Simulation summary

Calculations on CdHgZn2S4 [P3m1] with DFT-PBEsol yield a lattice constant a of 3.939 Å, a lattice constant c of 13.09 Å, a density of 5.401 g/cm³, a mean distance to the nearest neighbour of 2.374 Å and a shortest distance between two atoms of 2.311 Å.
With DFT-PBE, we obtain for the (010) surface of La2CdSi [Amm2] (6.8 Å film) a work function of 3.03 eV.
Calculations on Cl substituting for S (site 2 of 2) in TaS2 [R-3m] (1 in 16) with DFT (LDA) (remark: doubtful: it includes the strain energy of another functional's geometry) yield a substitution energy of -0.22 eV.
Calculations on a neutral H interstitial in PdRuSi4 [R-3m] (24-atom simulation cell, with respect to the elemental phases) with DFT (LDA) (remark: doubtful: it includes the strain energy of another functional's geometry) yield a formation energy of 0.02 eV.
With rev-vdW-DF2, we obtain for Ge6S7SeSn2 [Cm] a mean distance from Se to its 3 nearest neighbours of 2.591 Å and a mean distance from S to its 3 nearest neighbours of 2.532 Å.
With PW91, we obtain for a neutral Li interstitial in CuPt-ordered AsGa2Sb [R3m] (52 atoms per supercell) (remark: doubtful) a density of states within about 0.4 eV of the Fermi level of 0.076 states/eV per atom.
Calculations on the (100) face of D023 Al3Hf [I4/mmm] (10.0 Å thick film) with DFT-PBE yield a density of states within about 0.2 eV of the Fermi level of 0.411 states/eV per atom.
Calculations on a sheet of GeSb4SnTe8 [Cm] (2-layer) with rVV10 yield a cleavage energy of 0.48 J/m².
Calculations on InN3ScY [Imm2] with DFT-PBEsol yield a calculated band gap of 1.11 eV.
With HSE06@PBE, we obtain for Si2GeO6 [C222] a calculated band gap of 6.57 eV.
With DFT-PBE, we obtain for the (100) face of cubic GeTe [Fm-3m] (18.0 Å thick film) (remark: doubtful: the cells may differ in a second way, such as a distortion that only some of them made, so their differences needn't come from the stated change) an electron affinity of 3.70 eV. When GeTe (R3m) is measured, the electron affinity is 4.2 eV (2e+20 carriers per cm³, from Al-Al2O3-GeTe junction, tunnelling).
With DFT (r2SCAN), we obtain for GeO8Si3 [Immm] (remark: doubtful: it includes the strain energy of another functional's geometry) a formation energy of -2.62 eV per atom.
With DFT-PBEsol, we obtain for Al3As2GaSb2 [Pm] a volume of 25.9 Å³ per atom.
With DFT-PBE, we obtain for the (110) face of chalcopyrite Sb2SnZn (6.6 Å thick film) a calculated band gap of 0.00 eV. In experiments on bulk Sb2SnZn (chalcopyrite, I-42d), the band gap is 0.4 eV (298 K).
With HSE06@PBE, we obtain for the (001) face of MgO [Fm-3m] (10.5 Å thick film) a calculated smallest direct gap of 5.203 eV. As measured, bulk MgO (magnesia, Fm-3m) has a band gap of 7.8 eV.
With DFT-PBE, we obtain for the (11-20) face of SiSn [R-3m] (hydrogen-terminated film, 8.5 Å thick) a distance between the film's outermost nuclei other than H of 6.855 Å and a shortest distance between two atoms other than H of 2.397 Å.
With DFT-PBE, we obtain for Al2GaInO6 [R3] (remark: doubtful: it includes the strain energy of another functional's geometry) an energy of mixing from InAl3O6 and InGa3O6 in the R3 structure of 11.46 meV/atom.
With MACE-MPA-0 (machine-learned potential), we obtain for Ti2CO [R-3m] a shear modulus (Hill average) of 117.8 GPa, a Young's modulus (Hill average) of 298.2 GPa, an elastic constant C11 of 391.3 GPa, an elastic constant C12 of 128.9 GPa, an elastic constant C13 of 124.3 GPa and an elastic constant C33 of 377.9 GPa.
Calculations on CGe3 [R3m] with DFT (r2SCAN) yield a lattice constant a of 3.634 Å and a lattice constant c of 72.21 Å.
Calculations on GeO4Si [P21/c] with HSE06@PBE yield a calculated widest gap near the Fermi level of 4.831 eV and a calculated gap between filled and empty levels of 4.831 eV.
With hybrid DFT (HSE06), we obtain for Tl at the Pb position in a sheet of I2Pb (1/12 substitution) an ionization potential of 6.33 eV.
Calculations on Ag2Mg3Zn [P63/mmc] with DFT-PBEsol yield an elastic Debye temperature of 269.7 K.
Calculations on cubic HgTe [F-43m] with r2SCAN+D4 yield a calculated band gap of 0.00 eV. Measurements on HgTe (F-43m) find a band gap of 0 eV (a semimetal, at an unstated temperature).
Calculations on a neutral O vacancy (site 2 of 4) in ZrO2 [C2/m] (36-atom cell) with DFT-PBEsol yield a calculated widest gap near the Fermi level of 3.178 eV and a calculated gap between filled and empty levels of 1.047 eV. Experiment gives ZrO2 (phase not stated) a band gap of 5.8 eV (gate oxide).